Simulation summary

DD-RSH-CAM gives YTeBr (Pmmn) (-1% biaxial strain in the (001) plane) a theoretical bandgap of 2.44 eV. r2SCAN+rVV10 gives orthorhombic SiSSe (Ima2, #46) ((010)-plane biaxial strain: -1%) a theoretical bandgap of 2.52 eV. PBE0 gives trigonal Hf2N2S (P-3m1, #164) (+0.75% [0001] uniaxial strain) a theoretical bandgap of 2.44 eV. M06-SX predicts that cubic gallium antimonide ((001)-plane biaxial strain: +1%) has a theoretical bandgap of 0.88 eV. Measurements on unstrained GaSb (zincblende, F-43m) find a band gap of 0.67 eV (300 K). GGA-PBEsol predicts that orthorhombic gallium tantalate (Cmmm, #65) (+2% [010] uniaxial strain) has a theoretical bandgap of 2.09 eV. Measurements on unstrained GaTaO4 (P2/c) find a band gap of 4.61 eV (powder, diffuse reflectance). DD-RSH-CAM gives monoclinic K2NaH2F (Cm, #8) ((001) in-plane biaxial strain of +2.4%, no out-of-plane cell relaxation) a theoretical bandgap of 6.38 eV. GGA-PBEsol predicts that tetragonal Ti2NiSi2 (P4/mbm, #127) has a theoretical bandgap of 0.00 eV. HSE gives alpha-rhombohedral boron (at 7.5 GPa) a theoretical bandgap of 1.97 eV. When B (β-rhombohedral, R-3m) at ambient pressure is measured, the band gap is 1.5 eV (approximate). HSE06+D3(BJ) predicts that rhombohedral zirconium disulfide (R-3m, #166) ((0001) in-plane biaxial strain of +2%, no out-of-plane cell relaxation) has a theoretical bandgap of 1.75 eV. Measurements on ZrS2 (P-3m1) find a band gap of 1.68 eV (n-type). HISS+SOC gives hexagonal tantalum nitride (P6_3/mmc, #194) a theoretical bandgap of 0.00 eV. Measurements on TaN (ε, hexagonal B35) find a band gap of 0 eV (a metal, no gap). GGA-PBEsol gives orthorhombic iron dicarbide (Immm, #71) a theoretical bandgap of 0.00 eV. GW (G0W0 from HSE06) gives tetragonal ordered AuBr0.5I0.5 (P-42_1m, #113) (+1% [110] uniaxial strain) a theoretical bandgap of 2.60 eV. GGA-PBEsol predicts that zinc-blende ZnSe (F-43m) (at 2 GPa) has a theoretical bandgap of 1.35 eV. Measurements on ZnSe (sphalerite, F-43m) at ambient pressure find a band gap of 2.58 eV (at Γ). HISS gives orthorhombic Cd4Bi6O13 (Amm2, #38) (same cell size and shape as Ca4Bi6O13) a theoretical bandgap of 3.40 eV. HISS gives SnGe12Si3 (P3m1) (+1.5% biaxial strain in the (0001) plane) a theoretical bandgap of 0.41 eV. PBE0-1/3 gives monoclinic LiGaSSe (Cm, #8) a theoretical bandgap of 2.85 eV. HSE predicts that rhombohedral magnesium telluride (R3m, #160) ((0001)-plane biaxial strain: -1%) has a theoretical bandgap of 3.31 eV. In the lab, unstrained MgTe (phase not stated) shows a band gap of 3.49 eV. HSE predicts that CuAu-ordered In0.5Ga0.5P (P-4m2, #115) (-1% [001] uniaxial strain) has a theoretical bandgap of 1.83 eV. Experimentally, unstrained In0.5Ga0.5P (alloy) has a band gap of 1.99 eV (13 K, direct). mBJ predicts that IrAsTe (Pca21) has a theoretical bandgap of 1.02 eV. r²SCAN gives trigonal Sr3Ti2ZrO9 (P-3m1, #164) ((0001)-plane biaxial strain: -2.4%) a theoretical bandgap of 2.63 eV. LDA predicts that orthorhombic InAl2PAs2 (Immm, #71) has a theoretical bandgap of 0.00 eV. rVV10 gives rock-salt lanthanum monoxide a theoretical bandgap of 0.00 eV. In the lab, LaO (Fm-3m) shows a band gap of 0 eV (NaCl type, metallic, no gap). GGA-PBEsol gives orthorhombic Mg2CdSc6Ga3 (Cmmm, #65) a theoretical bandgap of 0.00 eV. r2SCANh gives hexagonal-diamond Ge (P63/mmc) a theoretical bandgap of 0.51 eV.